Calculated properties

tetragonal RuCo2Al3 [P4/mmm], neutral ruthenium vacancy defect, 24 atoms/cell | PBEsol | DOS within ~0.4 eV of E_F: 0.477 states/eV per atom
Ba8ZnGa2 [P-1], neutral Ga vacancy, 33-atom cell | HSE06 | DOS within ~0.4 eV of E_F: 0.878 states/eV per atom
orthorhombic ZnP2O4H4 [Pmma] | HISS | theoretical largest spacing between adjacent energy levels near the Fermi level: 6.606 eV | theoretical E_LUMO − E_HOMO: 6.606 eV
monoclinic V2SeS3H2 [Pm] | r2SCAN+D3(BJ) | density ρ: 4.280 g/cc | nearest-neighbor distance averaged over all atoms: 2.106 Å | unit-cell edge length a: 5.456 Å | cell parameter along the b axis: 3.152 Å | unit cell dimension c: 6.550 Å | cell angle beta (conventional cell): 106.0 degrees
tetragonal Ti4MnRh3 [P4/mmm] | r2SCAN+rVV10 | DOS within ~0.2 eV of E_F: 0.840 states/eV per atom
Hf5MoN6 [P-62m], (10-10) surface, 13.8 Å film | r2SCAN | DOS within ~0.2 eV of E_F: 0.400 states/eV per atom
Al2CS [I-42d] | r2SCAN+D3(BJ) (remark: doubtful) | hole effective mass m_h* harmonically averaged over directions: 0.520 m_e
monoclinic Pt2Ni3Al5 [P2/m], (1 1 0) face, 8.2 Å slab | r2SCAN | electron work function: 4.57 eV
Pt2NiAg, (11-20) film, ≈8-Å-thick layer | HSE12 (remark: doubtful) | electron work function: 4.42 eV
orthorhombic Cd2HgSeTe2 [Cmc21], (0 1 0) face, 7.8 Å slab | PBEsol+D3 (remark: doubtful: it includes the strain energy of another functional's geometry) | surface energy γ: 0.35 J/m^2
monoclinic RbAuI4O12 [C2], neutral native oxygen interstitial, 36 atoms/cell | r2SCAN | largest displacement magnitude among host-lattice atoms: 0.961 Å
rhombohedral CsCd2BO3Cl2 [R32] | r2SCAN | G_VRH: 7.61 GPa | VRH-averaged elastic modulus E: 20.73 GPa | elastic stiffness constant C11: 58.80 GPa | elastic stiffness constant C12: 26.93 GPa | elastic stiffness constant C13: 17.65 GPa | elastic stiffness constant C33: 21.55 GPa
tetragonal ScRhCu2 [I4/mmm] | r2SCAN-L | DOS within ~0.2 eV of E_F: 0.321 states/eV per atom | average Fermi velocity: 4.622 10⁵ m/s
Hf6Sb2As, (10-10) film, around 13 Å in thickness, indices relative to the ordered structure's axes, outermost Hf exchanged for Zr | HISS | DOS within ~0.2 eV of E_F: 0.470 states/eV per atom
InGa2AlSb4 [C2], Sn substituting for In, 1 in 6 | PBEsol | theoretical E_LUMO − E_HOMO: 0.000 eV
orthorhombic ordered InAs0.5Sb0.5 [Pmc21] | B1WC (remark: doubtful) | theoretical largest spacing between adjacent energy levels near the Fermi level: 0.514 eV | theoretical E_LUMO − E_HOMO: 0.514 eV [experiment: InAs0.5Sb0.5 (alloy, zinc blende, F-43m): band gap 0.11 eV (film, 5 K, magneto-infrared transmission)]
rock-salt ScN, scandium-site tantalum, 1 of 16 replaced | r2SCAN | DOS within ~0.4 eV of E_F: 0.117 states/eV per atom
chalcopyrite ZnSiP2 [I-42d], Fe substituting for Si, 1 in 8 | MACE-MPA-0 (machine-learned potential) | substitutional energy: 1.38 eV
tetragonal TiMo5Ge2 [P-4m2], neutral germanium on the molybdenum site (next to 2 Ti), vs. pure elements, 32 atoms/cell | PET-OMat-S (machine-learned potential) | E_f: 1.39 eV
orthorhombic PtBi2 [Pnnm], (0 1 0) face, 10.2 Å slab | PBEsol | surface energy γ: 0.75 J/m^2
LaNiGa [P63/mmc], neutral Ni vacancy, 24-atom cell, from the pure elements | r2SCAN | E_f: 1.06 eV
cubic CrAg7 [Fm-3m] | HSE06 | DOS within ~0.4 eV of E_F: 0.258 states/eV per atom | spin polarization P close to the Fermi level: -9.17 % | max. atomic spin moment m_s: 4.290 μB
monoclinic YPdGe2 [P21/m], (0 1 0) face, 8.5 Å slab | r2SCAN | nearest-neighbor distance averaged over all atoms: 2.628 Å | geometric slab thickness excluding atomic radii: 6.494 Å | minimum atomic pair distance r_min: 2.447 Å
tetragonal SrIr2SnSb [P4/nmm], (1 0 0) face, 6.6 Å slab | HSE12s | electron work function: 3.75 eV